With AM05, we obtain for Rb3NiH6 [No. 225] a lowest optical phonon at the zone centre (negative if imaginary) of 81.21 cm⁻¹.
Calculations on Ba3ZrTi2O9 [No. 25] (+3% biaxial strain parallel to (010), zero out-of-plane strain) with MACE-MPA-0 (machine-learned potential) yield an energy relative to the unstrained cell of 19.68 meV/atom and a mean in-plane stress, positive in tension of 6.775 GPa.
With PBEsol, we obtain for MoNiAg2Al6 [No. 38] (under 6 GPa) a volume of 14.2 Å³/atom.
Calculations on Cr2AsTe6 [No. 162] (constrained to the Cr2SbTe6 lattice) with PBEsol+DMFT yield a largest lasting moment of a d shell in the paramagnet of 3.078 μB and a largest instantaneous moment of a d shell of 3.358 μB.
With rVV10, we obtain for C8H7SbO2 [No. 4] a volume of 11.6 Å³/atom.
With MS2, we obtain for Sn3CuPd2 [No. 167] a density of states within about 0.4 eV of the Fermi level of 0.438 states/eV per atom.
Calculations on Ca3Mn2CoRu3Sb6 [F222] with TM (remark: doubtful) yield a density of states within about 0.4 eV of the Fermi level of 0.572 states/eV per atom, a spin polarisation near the Fermi level of -8.84 % and a largest spin moment on one atom of 2.970 μB.
With PET-OMAD-S (machine-learned potential), we obtain for Li2AlGaSe4 [No. 82] an elastic constant C44 of 25.17 GPa, a Poisson's ratio (Hill average) of 0.306, a longitudinal speed of sound in a polycrystal of 3.949 km/s, a transverse speed of sound in a polycrystal of 2.089 km/s and an elastic Debye temperature of 244.7 K.
Calculations on Hf5ZrS3 [No. 146] with LDA yield a volume of 18.4 Å³/atom.
With LDA, we obtain for Ag3GeF7 [No. 160] (remark: doubtful) a hole mass (harmonic mean over directions) of 3.075 m_e.
With PBEsol, we obtain for W2Mo3Ni [Cm] a formation energy of 0.27 eV/atom.
Calculations on pyrochlore Lu2Pt2O7 ((111) biaxial strain, ε = -3.6%) with HSE06+BSE yield a reflectance at 589 nm of 19.72 % and a refractive index at 589 nm of 2.598.
Calculations on Ti3VC2P2 [No. 164] with rev-vdW-DF2 yield a density of states within about 0.4 eV of the Fermi level of 0.453 states/eV per atom.
Calculations on RbNa2VO4 [No. 121] (constrained to the KNa2VO4 lattice) with SCAN yield a theoretical smallest direct gap of 4.377 eV.
Calculations on ZrHfSnS6 [P3m1] with r2SCAN yield a hole mass (harmonic mean over directions) of 0.875 m_e.
With evGW@r2SCAN, we obtain for NbVO5 [P4/nmm] a theoretical smallest direct gap of 4.048 eV.
Calculations on IrCuZnGa [No. 119] ((001) biaxial strain, ε = +2.4%) with LDA yield a density of states within about 0.2 eV of the Fermi level of 0.353 states/eV per atom and a mean Fermi velocity of 7.016 10⁵ m/s.
Calculations on TaRu5Al4 [P4/mmm] with PET-OMAD-S (machine-learned potential) (remark: without LO-TO splitting) yield a highest zone-center phonon frequency of 362 cm-1.
Calculations on Na2ZnSiSe4 [No. 82] (under 4 GPa) with HSE06 yield a volume of 22.8 Å³/atom.
Calculations on scheelite-type KTcO4 [I41/a] (+0.8% biaxial strain in the (001) plane) with PBEsol yield a volume of 16.9 Å³/atom. Measurements on unstrained KTcO4 (I41/a) find a volume of 16.99 Å³/atom (diffraction).
Calculations on ZrVCu2Pb4 [No. 99] with HSE06 yield a formation energy of 0.04 eV/atom.
Calculations on Zn2ScPN4 [No. 82] with LDA+U yield a theoretical smallest direct gap of 3.202 eV.
Calculations on CdPd5Zn2 [No. 123] with PBEsol yield a density of states within about 0.4 eV of the Fermi level of 0.412 states/eV per atom and an energy relative to the I4/mmm order of -26.24 meV/atom.
Calculations on C9H5N [No. 2] with r2SCAN+D3(BJ) yield a theoretical band gap of 3.08 eV.